Simulation summary

Formula	Symmetry	System	experiment	Theory	Remark	Result
SnPbSTe	C2/m	-	-	HSE	-	calculated minimum vertical band gap 0.390 eV
SrCaMgSe3	C2/c	-	-	HSE	-	calculated minimum vertical band gap 3.171 eV
chalcopyrite cadmium germanium diphosphide	-	-	band gap = 1.72 eV (chalcopyrite)	DD-RSH-CAM	-	calculated minimum vertical band gap 1.641 eV
HfKF5	Immm	-	-	DFT-LDA	-	calculated minimum vertical band gap 6.731 eV
boron monophosphide (BP)	P-6m2	-3% axial strain in the [1-100] direction	BP (F-43m): smallest direct gap = 4.25 eV (film, photo- and electroreflectance)	HISS	-	calculated minimum vertical band gap 1.400 eV
Ru4GeSi3	R3	under 8 GPa	-	TASK	-	calculated minimum vertical band gap 0.384 eV
BaIn2Cl2Br2	C2/m	-	-	HSE	-	calculated minimum vertical band gap 3.367 eV
zinc telluride (ZnTe)	P6_3mc	-	ZnTe (sphalerite, F-43m): band gap = 2.2 eV	GGA-PBEsol	-	calculated minimum vertical band gap 1.243 eV
Mg2CdZn2O5	R-3m	-0.75% uniaxial strain along [1-100]	-	HSE	-	calculated minimum vertical band gap 3.165 eV
ZnCN2	I-42d	-	-	HSE	-	calculated minimum vertical band gap 5.312 eV
Zn2HgSeTe2	Imm2	+1% axial strain in the [010] direction	-	HSE	-	calculated minimum vertical band gap 1.031 eV; energy relative to the unstrained structure 0.532 meV per atom; uniaxial stress (tension positive) 0.585 GPa
orthorhombic barium silicide	-	+1.5% axial strain along [001] at fixed cross-section	BaSi2 (Pnma): smallest direct gap = 1.39 eV (film, 500 nm, 295 K, direct absorption edge from photocurrent spectrum)	HSE	-	calculated minimum vertical band gap 1.513 eV
Ba6Se3TeS2	C2/m	(001) plane strained biaxially by -3%, remaining dimensions unchanged	-	HSE	-	calculated minimum vertical band gap 2.492 eV
MgCd2ZnO4	R3m	+3.6% shear strain between [0001] and [11-20]	-	TM	-	calculated minimum vertical band gap 0.158 eV
ZnSe	P42/mnm	-	ZnSe (F-43m): band gap = 2.6 eV (0 K)	HSE	-	calculated minimum vertical band gap 2.547 eV
AsSAt	P2_1/m	-	-	HLE16	-	calculated minimum vertical band gap 1.462 eV
PbGeCl2I2	P-1	lattice fixed to that of SnPbCl2I2	-	r2SCAN+rVV10	-	calculated minimum vertical band gap 2.880 eV
AlNbO4	I41md	-	-	HSE	-	calculated minimum vertical band gap 3.758 eV
beryllium selenide (BeSe)	P6_3/mmc	-	BeSe (zincblende, F-43m): smallest direct gap = 5.5 eV (direct gap at zone centre)	M11	-	calculated minimum vertical band gap 7.533 eV
CdMg2O3	P-3m1	-	-	revM11	-	calculated minimum vertical band gap 9.673 eV
Pb2F2ClBr	P4mm	-	-	M11	-	calculated minimum vertical band gap 9.023 eV
Hg3MgSeTe3	R3m	lattice fixed to that of CdHg3SeTe3	-	GGA-PBEsol	doubtful: the gap is so narrow that the bands may be crossed or inverted	calculated minimum vertical band gap 0.023 eV
calcium metagermanate perovskite	Pnma	biaxial ε_∥ = -1.5%, (100) plane	-	evGW0@PBEsol	-	calculated minimum vertical band gap 4.788 eV
BaScLiSSe2	Cmcm	+2% biaxial strain in the (100) plane, other dimensions held	-	GW (G0W0@r2SCAN)	-	calculated minimum vertical band gap 2.931 eV
lanthanum sesquioxide (La2O3)	R-3c	-	La2O3 (C-form, Ia-3): optical gap = 5.6 eV (film, onset of strong absorption, UV absorption edge)	r²SCAN	-	calculated minimum vertical band gap 4.507 eV
gallium(III) antimonide (GaSb)	P4_2/mnm	-	GaSb (zincblende, F-43m): band gap = 0.81 eV (4 K)	GGA-PBEsol	doubtful: the gap is so narrow that the bands may be crossed or inverted	calculated minimum vertical band gap 0.070 eV
Al2SrBa2As4	C2/m	-	-	sX-LDA	-	calculated minimum vertical band gap 0.582 eV
Bi2Sr2O2Te3	C2/m	-	-	HISS	-	calculated minimum vertical band gap 1.796 eV
In4CdP4Se	R3m	-	-	DD-r2SCANH+SOC	-	calculated minimum vertical band gap 1.317 eV
Be2Li3NaS4	Cm	under 8 GPa	-	r²SCAN	-	calculated minimum vertical band gap 4.718 eV
Cu2CdSiSe4	Pmn21	+2% uniaxial strain along [100]	-	mBEEF	-	calculated minimum vertical band gap 0.879 eV
LiZnP	F-43m	at 9 GPa	-	ωB97X	-	calculated minimum vertical band gap 7.894 eV